| crystal | space group | case | method | remark | result | measured |
|---|---|---|---|---|---|---|
| rock-salt ScS | Fm-3m | - | LDA+SOC | - | atomic volume 16.6 Å^3/atom | volume = 17.23 Å³/atom (diffraction) |
| In2PAs | #115 | - | DFT (PBE) | - | lowest Γ-point phonon frequency excluding acoustic modes (imaginary reported as negative) 58.19 cm⁻¹ | - |
| Sn2Al2Ni7 | #187 | - | DFT (PBE) | - | DOS near EF (about ±0.4 eV) 0.597 states/eV per atom | - |
| GeSi4C5 | #156 | (0001) plane strained biaxially by -0.5% | PBE+D3 | - | CBM effective mass 0.34 m₀ | - |
| monoclinic HfO2 | P21/c | +1.2% biaxial strain in the (001) plane | MACE-MPA-0 (machine-learned potential) | - | atomic volume 11.9 Å^3/atom | unstrained HfO2 (P21/c): volume = 11.53 Å³/atom (diffraction) |
| spinel Ga2MnO4 | - | uniaxially strained by +3% along [110] | DFT (PBEsol) | - | CBM effective mass 0.26 m₀ | - |
| Al2CuPt | #123 | - | DFT (PBE) | without LO-TO splitting | highest Γ-point phonon frequency 354 cm⁻¹ | - |
| Ga2InSc3N6 | #156 | - | r2SCAN meta-GGA | - | total (electronic + ionic) dielectric constant 44.0 | - |
| GaIn3Se2S2 | #156 | (0001) plane strained biaxially by +3% | DFT-LDA | - | atomic volume 26.3 Å^3/atom | - |
| cubic TiBaO3 | #221 | under 4 GPa pressure | DFT (PBE) | - | atomic volume 12.8 Å^3/atom | TiBaO3 (Pm-3m) at ambient pressure: volume = 12.89 Å³/atom (diffraction) |
| AsTe | #225 | uniaxially strained by +2.4% along [111] | DFT (PBEsol) | - | σ (uniaxial, tension positive) 0.887 GPa | - |
| AlAsO4 | #82 | - | MACE-MPA-0 (machine-learned potential) | - | G_Hill 17.61 GPa; Young's modulus E in the Hill approximation 41.57 GPa; single-crystal elastic constant C11 57.26 GPa; single-crystal elastic constant C12 -13.09 GPa; single-crystal elastic constant C13 15.99 GPa; single-crystal elastic constant C33 47.91 GPa | - |
| BaSb2 | #191 | - | DFT (PBE) | - | formation enthalpy -0.66 eV/atom | - |
| MoW2O9 | #164 | +1.6% [0001] uniaxial strain, lateral dimensions fixed | DFT (PBEsol) | doubtful: the gap is so narrow that the bands may be inverted | directional harmonic mean hole mass ⟨1/mh*⟩⁻¹ 1.705 m₀ | - |
| W4SSe7 | #156 | +3.6% [1-100] uniaxial strain, lateral dimensions fixed | PBE+D3(BJ) | - | E_strained − E_unstrained 14.82 meV/atom; σ (uniaxial, tension positive) 6.591 GPa | - |
| CoFe3B4 | #6 | - | DFT (PBEsol) | - | minimum first-shell distance around B 1.799 Å; longest B bond length in the first coordination shell 1.805 Å | - |
| InSbSeTe2 | #160 | - | DFT-LDA | - | atomic volume 27.9 Å^3/atom | - |
| FeCoSe2 | #115 | - | rev-vdW-DF2 | - | D_calc 6.325 g/cm^3; average distance from each atom to its closest neighbor 2.297 Å; lattice parameter a 3.646 Å; c 5.386 Å; avg. NN distance at the Co site (8 neighbors) 2.437 Å | - |
| MoWS2Te2 | #187 | - | r²SCAN+rVV10 | - | atomic volume 21.6 Å^3/atom | - |
| cubic perovskite TiPbO3 | - | Pmmm prior to relaxation | PBE0 | - | theoretical smallest direct gap 3.442 eV | - |
| PdNiSi2 | P21/m | +1.5% biaxial strain in the (001) plane, other dimensions held | DFT (PBEsol) | - | DOS near EF (about ±0.4 eV) 0.293 states/eV per atom; E_strained − E_unstrained 7.231 meV/atom; mean biaxial stress (tension positive) 5.698 GPa | - |
| SnZrS4 | - | nanosheet, uniaxially strained in-plane by +0.8%, normal to a shortest lattice vector | rev-vdW-DF2 | - | ionization energy 6.70 eV | - |
| Sn3In5Cu3Sb | #38 | - | DFT-LDA | - | DOS near EF (about ±0.4 eV) 0.383 states/eV per atom | - |
| Ga6Se5S | #8 | - | PET-OMat-S+D3(BJ) (machine-learned potential) | - | incompressibility 31 GPa | - |